* HfVS4, atomically thin sheet: GGA-PBE lattice parameter a 3.455 Å, lattice constant b 6.001 Å, mean nearest-neighbour distance 2.430 Å, out-of-plane distance between the outermost atoms 2.954 Å, smallest first-neighbour distance of hafnium 2.518 Å, longest Hf–neighbour distance in the first coordination sphere 2.529 Å
* GeSi2N4 (Imma), -1.6% (001) biaxial strain: SevenNet-l3i5 (machine-learned potential) atomic volume 8.8 Å3/atom
* RuCoAgAl (F-43m), lattice parameters set to RuRhAgAl values: GGA-PBE net magnetic moment μ 0.49 Bohr magnetons per atom
* HgSiNP (P3m1), +1.5% uniaxial deformation along [11-20], cell otherwise fixed: GGA-PBE strain energy 1.586 meV atom⁻¹, axial stress under uniaxial loading (tensile positive) 2.023 GPa
* GaInAsSb (R3m), +1.5% uniaxial strain parallel to [0001]: PBEsol+D3(BJ) strain energy 1.710 meV atom⁻¹, axial stress under uniaxial loading (tensile positive) 1.459 GPa
* L12 PdNi3 (Pm-3m): EAM (force field) softest optical mode frequency at q = 0 (negative if unstable) 160.2 cm-1
* BST50 (P4mm), +2.4% uniaxial strain parallel to [100]: PET-OMAD-S (machine-learned potential) (remark: without LO-TO splitting) highest optical phonon frequency at Γ 744 cm-1
* Mg2ZrSiO6 (Pmm2): PW91 (remark: doubtful: it includes the strain energy of another functional's geometry) heat of formation -2.70 eV per atom
* NiAs2 (C2/c), +3% uniaxial strain along [001]: PET-OMAD-S (machine-learned potential) strain energy 10.67 meV atom⁻¹, axial stress under uniaxial loading (tensile positive) 6.641 GPa
* ZrSiTe (P4/nmm): r2SCAN+rVV10 (remark: doubtful: it relaxed to a cell whose proportions differ from the given one's by over 8%) atomic volume 22.4 Å3/atom [measured: volume = 21.66 Å³/atom (295 K, diffraction)]
* Ti4PdNi3Si4 (Pm): GGA-PBEsol calculated bandgap 0.00 eV
* ScGa2AlO6 (Cm): r²SCAN electron band mass 0.40 m0
* ZnHgSSe (P3m1): GGA-PBE atomic volume 24.9 Å3/atom
* TaTiRu2Co2 (Imm2), -1.5% biaxial strain in the (010) plane: GGA-PBEsol near-Fermi-level density of states (DOS, window half-width ≈ 0.2 eV) 1.192 states/eV per atom, strain energy 8.621 meV atom⁻¹, ⟨σ_∥⟩ (tension positive) -6.538 GPa
* CaSnSe2Te, atomically thin sheet: optB86b-vdW near-Fermi-level density of states (DOS, window half-width ≈ 0.2 eV) 0.878 states/eV per atom
* tantalum diselenide, atomically thin sheet: GGA-PBEsol mean nearest-neighbour distance 2.587 Å, out-of-plane distance between the outermost atoms 3.341 Å, lattice parameter a 3.421 Å, Se-site bond length averaged over the 3 nearest neighbours 2.587 Å
* rocksalt scandium phosphide (Fm-3m): MACE-MPA-0 (machine-learned potential) bulk modulus K 102 GPa
* ordered Hf0.25Ti0.75Si (Pmmm), -2.25% uniaxial strain parallel to [001]: MACE-MPA-0 (machine-learned potential) atomic volume 15.3 Å3/atom
* antifluorite magnesium plumbide, -3% uniaxial strain parallel to [001]: GGA-PBE near-Fermi-level density of states (DOS, window half-width ≈ 0.2 eV) 0.106 states/eV per atom, strain energy 3.501 meV atom⁻¹, axial stress under uniaxial loading (tensile positive) -1.350 GPa
* Sb2SSeI2, sheet, +1.5% biaxial strain in its plane: r2SCAN+D3(BJ) CBM depth below vacuum 4.39 eV
* KNiP3O9 (R3): optB86b-vdW+U calculated bandgap 4.48 eV
* TiSeS (P-3m1), -0.8% uniaxial strain parallel to [11-20]: PBE+D3(BJ) atomic volume 19.0 Å3/atom
* In5GaAsP2Sb3 (Pm), shear strain of +1.8% between the [010] and [001] directions: GGA-PBE strain energy 0.623 meV atom⁻¹, τ_shear 0.364 GPa
* ordered Hg0.5Zn0.5S (P63mc), shear strain of +4.5% between the [1-100] and [0001] directions: r²SCAN electron band mass 0.10 m0